{"compound": "RuPdGe", "space_group": "#194", "method": "optB88-vdW", "E_f [eV/atom]": -0.05}
{"compound": "Ni2TiSi", "space_group": "#194", "method": "AM05", "E_f [eV/atom]": -0.75}
{"compound": "CaPtIn5", "space_group": "P4/mmm", "method": "DFT-PBEsol", "E_f [eV/atom]": -0.43}
{"compound": "Li3PO4", "space_group": "P-43m", "method": "DFT-PBEsol", "E_f [eV/atom]": -2.31, "lab value": "Li3PO4 (Pmn21): formation enthalpy -2096 kJ/mol (powder, 298.15 K, evaluated thermochemical data)"}
{"compound": "YPr2K3S6", "space_group": "#12", "method": "DFT-r2SCAN", "E_f [eV/atom]": -2.22}
{"compound": "InLa2Ca", "space_group": "#123", "method": "DFT-PBEsol", "E_f [eV/atom]": -0.21}
{"compound": "SiSeS", "space_group": "P21", "method": "r2SCAN+D4", "E_f [eV/atom]": -0.66}
{"compound": "Cd2ZnRh6Ba3", "space_group": "#12", "method": "DFT (LDA)", "remark": "doubtful: it includes the strain energy of another functional's geometry", "E_f [eV/atom]": -0.15}
{"compound": "YTeO", "space_group": "#64", "method": "DFT (LDA)", "remark": "doubtful: it includes the strain energy of another functional's geometry", "E_f [eV/atom]": -2.49}
{"compound": "TiAg2Cl6", "space_group": "#148", "method": "AM05", "E_f [eV/atom]": -0.98}
{"compound": "Pd4SiGe", "space_group": "Imma", "method": "DFT (LDA)", "remark": "doubtful: it includes the strain energy of another functional's geometry", "E_f [eV/atom]": -0.58}
{"compound": "RbICl2", "space_group": "#194", "method": "PBEsol+D3(BJ)", "E_f [eV/atom]": -1.32, "lab value": "RbICl2 (Pnma): formation enthalpy -491.3 kJ/mol (powder, reaction calorimetry with aqueous silver nitrate)"}
{"compound": "KO4Cl", "space_group": "#121", "method": "DFT-PBEsol", "E_f [eV/atom]": -0.76, "lab value": "KO4Cl (orthorhombic, Pnma): formation enthalpy -0.748 eV/atom"}
{"compound": "Ga2O3", "space_group": "R3m", "method": "DFT-PBEsol", "E_f [eV/atom]": -1.86, "lab value": "Ga2O3 (C2/m): formation enthalpy -259.9 kcal/mol (298 K)"}
{"compound": "Al2Ga2P3Sb", "space_group": "#160", "method": "DFT-HSE06", "E_f [eV/atom]": -0.46}
{"compound": "GaMoZrHf", "space_group": "#99", "method": "DFT-HSE06", "E_f [eV/atom]": -0.37}
{"compound": "GeSbAs2", "space_group": "Cm", "method": "SG4", "remark": "doubtful: it relaxed to a cell whose proportions differ from the given one's by over 8%", "E_f [eV/atom]": 0.01}
{"compound": "InAl3Si2O10", "space_group": "#34", "method": "SevenNet-l3i5 (machine-learned potential)", "E_f [eV/atom]": -2.67}
{"compound": "Ga4BAs5", "space_group": "#160", "method": "AM05", "remark": "doubtful: it includes the strain energy of another functional's geometry", "E_f [eV/atom]": -0.15}
{"compound": "fluorite-type BaF2", "system": "initially fluorite-type", "method": "RPA@r2SCAN", "E_f [eV/atom]": -4.13, "lab value": "formation enthalpy -287 kcal/mol (298 K)"}
{"compound": "KZn4P2As", "space_group": "P4/mmm", "method": "DFT-PBEsol", "E_f [eV/atom]": -0.26}
{"compound": "ZnZr3", "space_group": "Pmm2", "method": "DFT-HSE06", "remark": "doubtful: it includes the strain energy of another functional's geometry", "E_f [eV/atom]": 0.02}
{"compound": "BiAg3Te4", "space_group": "#139", "method": "mBEEF", "remark": "doubtful: it includes the strain energy of another functional's geometry", "E_f [eV/atom]": -0.05}
{"compound": "CoIrSr2Si2", "space_group": "#115", "method": "DFT-r2SCAN", "E_f [eV/atom]": -0.63}